r2SCAN+rVV10 run on rhombohedral Na₂ReMoO₆ in R3̄, +3.6% shear strain between [1-100] and [0001] finished: density of states within about 0.2 eV of the Fermi energy = 0.278 states/eV per atom
PET-OMat-S (machine-learned potential) run on NbCo2 in P63/mmc finished: E_form = -0.15 eV atom⁻¹ [measured: NbCo2 (Fd-3m): formation enthalpy = -13.7 kcal/mol (298 K)]
SevenNet-l3i5+D3(BJ) (machine-learned potential) run on monoclinic Bi₅SbSe₄Te₅ in Cm (remark: without LO-TO splitting) finished: highest Γ-point phonon frequency = 159 1/cm
GGA-PBE run on SiGe in R-3m, on the lattice of SiSn finished: calculated band-gap energy = 0.00 eV [measured: Si0.5Ge0.5 (alloy, amorphous): optical gap = 1.43 eV (film, hydrogenated a-Si,Ge:H, about 50 at.% Ge, magnetron sputtered, Tauc plot)]
GGA-PBEsol run on monoclinic BaSnN₂C₂S₂Cl₂ in Pm, +0.8% biaxial strain in the (001) plane finished: strain energy per atom = 0.285 meV per atom, mean in-plane stress (negative in compression) = 0.315 GPa
GGA-PBE run on rhombohedral K₄BeP₂ in R3̄m finished: atomic volume = 32.7 Å³/atom [measured: volume = 32.36 Å³/atom (diffraction)]
r²SCAN run on zinc-blende InP in F-43m finished: atomic volume = 25.7 Å³/atom [measured: volume = 25.03 Å³/atom (diffraction)]
PBE+D3(BJ) run on hexagonal W₂S₃Se in P6̄m2 finished: E_form = -0.84 eV atom⁻¹
GGA-PBE run on monoclinic YLuSi₂O₇ in C2, +0.8% biaxial strain in the (001) plane (remark: doubtful) finished: hole conductivity effective mass (directional harmonic mean) = 2.507 mₑ
TPSS run on tetragonal Sr₂PbTi₃O₉ in P4/mmm, at 16 GPa finished: hole conductivity effective mass (directional harmonic mean) = 0.952 mₑ
GGA-PBE run on BaSrGa8 in C2/m, +2% uniaxial strain along [100] finished: d_max from Ba to its first coordination shell = 3.651 Å, ⟨ε⊥⟩ = -0.712 %
GGA-PBE run on Li2PbTiO4 in I-4m2, at 6 GPa (remark: doubtful: the gap is so narrow that the bands may be inverted) finished: me* = 0.82 mₑ
PBE+U run on Cs2LiMn3F12 in R-3m finished: E_form = -2.97 eV atom⁻¹
HSE03 run on orthorhombic Hf₂ZrTiO₈ in Pmm2, at 4.5 GPa finished: calculated minimum vertical band gap = 4.114 eV
GGA-PBEsol run on NiAs-type VS in P63/mmc finished: density = 5.403 g cm⁻³, average nearest-neighbor distance = 2.353 Å, length of lattice vector a = 3.119 Å, unit-cell parameter c = 6.054 Å, average nearest-neighbor distance at the 6-coordinate V site = 2.353 Å [measured: density = 4.89 g/cm³ (hexagonal, theoretical density), a = 3.33, c = 5.82 Å (NiAs type)]
LDA run on cubic caesium lead bromide, +1.5% biaxial strain in the (111) plane finished: calculated band-gap energy = 1.46 eV